Q: What does HSE06 give for SrNb2O6 (P21/c)?
A: The calculated min. direct gap is 4.61 eV, the calculated density is 5.16 g/cm³ and the energy above the lowest-energy combination of other phases is -33 meV atom⁻¹.
Experiment gives it a band gap of 4.18 eV (powder, UV-vis diffuse reflectance absorption edge) and a density of 5.11 g/cm³ (monoclinic, 298 K).

Task: estimate the r²SCAN result for tetragonal Co₃B (tricobalt boride) (I-4, tetragonal).
Answer: calculated density 8.49 g/cm³, energy above the lowest-energy combination of other phases 38 meV atom⁻¹, atomization energy per atom 5.20 eV atom⁻¹ and total density of states (TDOS) at E_F 0.72 per eV per atom
In experiments on Co3B (Pnma), the density is 8.131 g/cm³ (X-ray).

Task: estimate the r²SCAN+rVV10 result for orthorhombic Ba₂CuGeSi₂ (Pmm2, orthorhombic).
Answer: modulus of rigidity 39 GPa and modulus of elasticity 95 GPa

Q: What does HSE06 give for Al6C3N2 (R-3m)?
A: The calculated bandgap energy is 2.5 eV.

Q: What does r²SCAN with the coupling to phonons give for hexagonal Li₅Sn (P6/mmm, hexagonal)?
A: The linear specific heat coefficient at the r2SCAN level is 9.27 mJ/(mol K²).

Task: estimate the r²SCAN result for Li3In2 (R-3m).
Answer: phonon-limited resistivity at 300 K along the most conductive direction (r2SCAN) 10.33 micro-ohm cm

Task: estimate the G0W0@r²SCAN result for cubic ScNi₄Sn (F-43m, cubic).
Answer: G0W0 electron lifetime at 2 eV 8.8 fs, single-shot GW inelastic MFP of excited electrons at 2 eV 1.69 nm, single-shot GW inelastic MFP of excited electrons at 5 eV 0.6 nm, hot-hole lifetime at 2 eV (G0W0) 2.3 fs and hole λ_inel (2 eV, G₀W₀) 0.4 nm

Q: What does derived from AMSET without the carriers' screening of phonons (r²SCAN's bands fitted to HSE06's, with spin-orbit coupling), and from the phonons' Boltzmann equation (r²SCAN) give for YSc2N3 (P-3m1)?
A: The maximum figure of merit zT under electron doping at 300 K based on the computed lattice thermal conductivity is 0.05.